DFT results

RPBE run on GaAlSb2 in P-4m2 finished: second-order elastic constant C33 = 71.24 GPa, second-order elastic constant C44 = 35.40 GPa
PBE+D3(BJ) run on ZrSSe in #156 finished: second-order elastic constant C33 = 47.39 GPa, second-order elastic constant C44 = 13.60 GPa
PBE+D3(BJ) run on Ga2TeSe in #160 finished: second-order elastic constant C33 = 34.57 GPa, second-order elastic constant C44 = 12.03 GPa
DFT-r2SCAN run on HfZrC2 in #123 finished: second-order elastic constant C33 = 502.4 GPa, second-order elastic constant C44 = 177.1 GPa, Poisson's ratio from the Hill-averaged bulk and shear moduli = 0.196, longitudinal acoustic velocity (polycrystalline average) = 7.133 km s⁻¹, transverse acoustic velocity v_T in polycrystalline form = 4.385 km s⁻¹, Debye temperature from elastic wave velocities = 616.6 K
DFT-PBE run on Li3AuI4 in #139 finished: second-order elastic constant C33 = 32.91 GPa, second-order elastic constant C44 = 10.96 GPa, Poisson's ratio from the Hill-averaged bulk and shear moduli = 0.298, longitudinal acoustic velocity (polycrystalline average) = 2.756 km s⁻¹, transverse acoustic velocity v_T in polycrystalline form = 1.478 km s⁻¹, Debye temperature from elastic wave velocities = 161.1 K
PBE+D3(BJ) run on MgSiN2 in #160 finished: second-order elastic constant C33 = 347.6 GPa, second-order elastic constant C44 = 45.96 GPa, Poisson's ratio from the Hill-averaged bulk and shear moduli = 0.290, longitudinal acoustic velocity (polycrystalline average) = 9.042 km s⁻¹, transverse acoustic velocity v_T in polycrystalline form = 4.920 km s⁻¹, Debye temperature from elastic wave velocities = 736.6 K; vs observed: MgSiN2 (Pna21): Poisson's ratio = 0.246 (powder), longitudinal speed of sound = 10.33 km/s (polycrystal), transverse speed of sound = 5.99 km/s (polycrystal), Debye temperature = 900 K (polycrystal, from elastic constants)
DFT-PBEsol run on wurtzite GaN in P63mc finished: second-order elastic constant C33 = 383.3 GPa, second-order elastic constant C44 = 92.19 GPa, Poisson's ratio from the Hill-averaged bulk and shear moduli = 0.259, Vickers hardness (empirical model) = 16.34 GPa, longitudinal acoustic velocity (polycrystalline average) = 7.374 km s⁻¹, transverse acoustic velocity v_T in polycrystalline form = 4.205 km s⁻¹; vs observed: C33 = 398 GPa (wurtzite, single crystal, bulk), C44 = 105 GPa (298 K), Poisson's ratio = 0.255 (isotropic average of measured elastic constants), Vickers hardness = 12 GPa, longitudinal speed of sound = 7.799 km/s (single crystal, average of measured single-crystal elastic constants), transverse speed of sound = 4.444 km/s (single crystal, average of measured single-crystal elastic constants)
optB88-vdW run on SiGe in #156 finished: second-order elastic constant C33 = 159.4 GPa, second-order elastic constant C44 = 50.15 GPa
AM05 run on KLaNBr in R3m finished: second-order elastic constant C33 = 70.32 GPa, second-order elastic constant C44 = 18.18 GPa, Poisson's ratio from the Hill-averaged bulk and shear moduli = 0.288, longitudinal acoustic velocity (polycrystalline average) = 4.018 km s⁻¹, transverse acoustic velocity v_T in polycrystalline form = 2.192 km s⁻¹, Debye temperature from elastic wave velocities = 247.9 K
DFT-PBE run on ScIrSi3 in I4mm finished: second-order elastic constant C33 = 242.8 GPa, second-order elastic constant C44 = 35.16 GPa, Poisson's ratio from the Hill-averaged bulk and shear moduli = 0.363, longitudinal acoustic velocity (polycrystalline average) = 5.304 km s⁻¹, transverse acoustic velocity v_T in polycrystalline form = 2.459 km s⁻¹, Debye temperature from elastic wave velocities = 324.3 K
rev-vdW-DF2 run on SnBr2 in #164 finished: second-order elastic constant C33 = 18.91 GPa, second-order elastic constant C44 = 7.39 GPa, Poisson's ratio from the Hill-averaged bulk and shear moduli = 0.296
DFT-PBEsol run on YFe2Si2 in #139 finished: second-order elastic constant C33 = 228.0 GPa, second-order elastic constant C44 = 95.70 GPa, Poisson's ratio from the Hill-averaged bulk and shear moduli = 0.262, longitudinal acoustic velocity (polycrystalline average) = 6.783 km s⁻¹, transverse acoustic velocity v_T in polycrystalline form = 3.854 km s⁻¹, Debye temperature from elastic wave velocities = 523.4 K
DFT (LDA) run on Ca2ZrSnO6 in #123 finished: second-order elastic constant C33 = 358.0 GPa, second-order elastic constant C44 = 66.80 GPa
DFT (LDA) run on CdS in #186, with the lattice vectors of CdSe finished: second-order elastic constant C33 = 72.07 GPa, second-order elastic constant C44 = 18.07 GPa, Poisson's ratio from the Hill-averaged bulk and shear moduli = 0.260, longitudinal acoustic velocity (polycrystalline average) = 3.816 km s⁻¹, transverse acoustic velocity v_T in polycrystalline form = 2.173 km s⁻¹, Debye temperature from elastic wave velocities = 238.1 K; vs observed: unstrained CdS (P63mc): Poisson's ratio = 0.38, transverse speed of sound = 1.8 km/s (300 K); unstrained CdS (hexagonal, point group 6mm, P63mc): longitudinal speed of sound = 4500 m/s, or 4.5 km/s (single crystal, extensional mode); unstrained CdS (wurtzite, P63mc): C33 = 94.8 GPa, C44 = 15.04 GPa, Debye temperature = 220 K
DFT-PBEsol run on alpha-NaAlO2 in #166 finished: second-order elastic constant C33 = 252.4 GPa, second-order elastic constant C44 = 72.23 GPa, Poisson's ratio from the Hill-averaged bulk and shear moduli = 0.205, longitudinal acoustic velocity (polycrystalline average) = 8.667 km s⁻¹, transverse acoustic velocity v_T in polycrystalline form = 5.281 km s⁻¹, Debye temperature from elastic wave velocities = 818.6 K
DFT-PBEsol run on YAlAs2 in #123, with the lattice vectors of ScAlAs2 finished: second-order elastic constant C33 = 254.4 GPa, second-order elastic constant C44 = 15.72 GPa, Poisson's ratio from the Hill-averaged bulk and shear moduli = 0.329
PBE+D3(BJ) run on CdSnBr6 in #146 finished: second-order elastic constant C33 = 18.97 GPa, second-order elastic constant C44 = 4.58 GPa, Poisson's ratio from the Hill-averaged bulk and shear moduli = 0.275
DFT-PBEsol run on ScAl3O6 in #146 finished: second-order elastic constant C33 = 355.3 GPa, second-order elastic constant C44 = 117.2 GPa, Poisson's ratio from the Hill-averaged bulk and shear moduli = 0.268, longitudinal acoustic velocity (polycrystalline average) = 9.750 km s⁻¹, transverse acoustic velocity v_T in polycrystalline form = 5.486 km s⁻¹, Debye temperature from elastic wave velocities = 866.0 K
PBE+D3(BJ) run on Hf2ZrSe3Te3 in #156 finished: second-order elastic constant C33 = 48.64 GPa, second-order elastic constant C44 = 16.53 GPa
optB88-vdW run on SrBrI in #156 finished: second-order elastic constant C33 = 16.85 GPa, second-order elastic constant C44 = 6.39 GPa
DFT (LDA) run on SiSn in #187 finished: second-order elastic constant C33 = 152.4 GPa, second-order elastic constant C44 = 32.19 GPa, Poisson's ratio from the Hill-averaged bulk and shear moduli = 0.235, Vickers hardness (empirical model) = 6.423 GPa, longitudinal acoustic velocity (polycrystalline average) = 5.096 km s⁻¹, transverse acoustic velocity v_T in polycrystalline form = 3.001 km s⁻¹
DFT-r2SCAN run on rutile WO2 finished: second-order elastic constant C33 = 551.3 GPa, second-order elastic constant C44 = 161.4 GPa, Poisson's ratio from the Hill-averaged bulk and shear moduli = 0.279
DFT-PBEsol run on Au2BiSn in #187 finished: second-order elastic constant C33 = 158.4 GPa, second-order elastic constant C44 = 24.81 GPa, direction-averaged ω_p = 7.198 eV, intraband plasma frequency ω_p (E ∥ ab) = 7.507 eV, free-carrier plasma energy in the c direction = 6.535 eV, directionally averaged resistivity–mean free path product = 10.92 10⁻¹⁶ Ω m²
PBEsol+D3(BJ) run on Zn5S3Te2 in I-4m2 finished: second-order elastic constant C33 = 81.24 GPa, second-order elastic constant C44 = 28.55 GPa, Poisson's ratio from the Hill-averaged bulk and shear moduli = 0.335, longitudinal acoustic velocity (polycrystalline average) = 4.447 km s⁻¹, transverse acoustic velocity v_T in polycrystalline form = 2.213 km s⁻¹, Debye temperature from elastic wave velocities = 262.2 K